PBE predicts that tetragonal TaRu2Al in P4/mmm has a DOS within ~0.2 eV of E_F of 0.239 states/eV per atom, a mean carrier speed at the Fermi energy of 4.530 10⁵ m/s, a Hill shear modulus of 120.2 GPa, a Young's modulus (Voigt–Reuss–Hill average) of 306.9 GPa, an elastic stiffness c11 of 396.4 GPa and an elastic stiffness c12 of 148.2 GPa.
SCAN predicts that monoclinic Al3AgSn in Cm has a DOS within ~0.2 eV of E_F of 0.378 states/eV per atom.
PBE predicts that hcp Ti has a DOS within ~0.2 eV of E_F of 1.038 states/eV per atom and a mean carrier speed at the Fermi energy of 2.810 10⁵ m/s.
PBEsol gives orthorhombic TiSi in Cmmm (-2.4% uniaxial strain along [001]) a DOS within ~0.2 eV of E_F of 0.585 states/eV per atom, a mean carrier speed at the Fermi energy of 4.513 10⁵ m/s, an E_strained − E_unstrained of 4.689 meV per atom and a stress along the uniaxial loading direction (positive for tension) of -4.223 GPa.
PBE predicts that tetragonal ZrWS8 in P422 has a DOS within ~0.2 eV of E_F of 0.278 states/eV per atom.
LAK gives CsCl-type YIr (remark: doubtful: the k-mesh, or the interpolation on it, may be too coarse) a DOS within ~0.2 eV of E_F of 0.189 states/eV per atom and a mean carrier speed at the Fermi energy of 2.298 10⁵ m/s.
LDA gives hexagonal LaNi4Cu in P-6m2 a DOS within ~0.2 eV of E_F of 1.022 states/eV per atom and a largest on-site spin moment of 0.000 Bohr magnetons.
PBE gives ScZnTl in P63/mmc a DOS within ~0.2 eV of E_F of 0.777 states/eV per atom.
r2SCAN predicts that orthorhombic TaMnB2 in Amm2 (-0.75% biaxial strain in the (010) plane) has a DOS within ~0.2 eV of E_F of 0.254 states/eV per atom, a mean carrier speed at the Fermi energy of 4.102 10⁵ m/s, an electron spin polarization in an energy window around E_F of 15.99 % and a largest on-site spin moment of 2.366 Bohr magnetons.
PBEsol predicts that tetragonal HgCdSeTe in P4/mmm has a DOS within ~0.2 eV of E_F of 0.373 states/eV per atom.
PBE gives tetragonal PtNiGa2 in P4/mmm (+2.4% biaxial strain in the (001) plane) a DOS within ~0.2 eV of E_F of 0.499 states/eV per atom.
PBE predicts that monoclinic CuF2 (-3% uniaxial strain along [001]) (remark: not the ground state; doubtful) has a DOS within ~0.2 eV of E_F of 0.201 states/eV per atom, an electron spin polarization in an energy window around E_F of -28.40 %, a largest on-site spin moment of 0.716 Bohr magnetons, an E_strained − E_unstrained of 2.569 meV per atom and a stress along the uniaxial loading direction (positive for tension) of -2.158 GPa. Measurements on unstrained CuF2 (monoclinic distorted rutile, P21/c) find an ordered moment of 0.75 μB (for Cu, neutron powder diffraction).
rSCAN gives cubic AuAgO in F-43m a DOS within ~0.2 eV of E_F of 0.766 states/eV per atom and a mean carrier speed at the Fermi energy of 1.411 10⁵ m/s.
PBE gives hexagonal ZrN in P63/mmc (on the lattice of NbN) a DOS within ~0.2 eV of E_F of 0.308 states/eV per atom.
PBEsol gives Ta6GaAl in Pm-3 (on the lattice of Mo6GaAl) a DOS within ~0.2 eV of E_F of 1.112 states/eV per atom.
LDA predicts that tetragonal MnCoNi4Al4 in P4mm (+3% biaxial strain in the (001) plane, other dimensions held) has a DOS within ~0.2 eV of E_F of 0.543 states/eV per atom, an electron spin polarization in an energy window around E_F of 1.42 % and a largest on-site spin moment of 3.212 Bohr magnetons.